strontium hexaferrite (SrFe₁₂O₁₉) | PBE+U | volume 11 Å³/atom [measured: volume = 10.81 Å³/atom (293 K, diffraction)]
skutterudite Ru₄LaP₁₂ | GGA-PBE | isotropic shear modulus 100 GPa | isotropic Young's modulus 249 GPa | isotropic Poisson's ratio 0.246 | elastic constant C11 291 GPa | elastic constant C12 99.3 GPa | elastic constant C13 99.3 GPa
Ti₂LiO₄ spinel | optB88-vdW (remark: the same as without the splitting, since it is a metal in optB88-vdW) | highest phonon at Γ with LO-TO splitting 623 cm⁻¹
hexagonal close-packed zinc | rVV10 | lattice constant a 2.631 Å | lattice constant c 5.319 Å [measured: a = 2.66, c = 4.95 Å (hcp)]